Computed values

Formula & Symmetry & System & Functional & Theoretical band gap [eV] & lab value \\
\hline
Li2O & Fm-3m & - & PBEsol & 4.90 & optical gap 6.6 eV (optical absorption) \\
body-centered tetragonal In & - & +1.5% biaxial strain in (110), no Poisson relaxation & PBEsol & 0.00 & unstrained In (I4/mmm): band gap 0 eV (a metal, no gap) \\
w-BN & P63mc & shear strain of +1.5% between the [11-20] and [0001] directions & HSE06 & 6.52 & unstrained BN (phase not stated): band gap 6.4 eV (300 K, indirect) \\
2H-SiC & P63mc & under biaxial strain of +0.8% in the (11-20) plane & GW (G0W0 from PBEsol) & 3.07 & unstrained SiC (2H, P63mc): band gap 3.2 eV \\
rutile MgF2 & P42/mnm & -1% uniaxial strain along [001] & LAK & 8.05 & unstrained MgF2 (P42/mnm): band gap 12.0 eV \\
BaPbF4 & P4/mmm & - & PBE & 4.05 & - \\
In2AlN3 & P-3m1 & - & HSE03 & 2.05 & - \\
Ca2Pd2Mg & Immm & - & PBEsol & 0.00 & - \\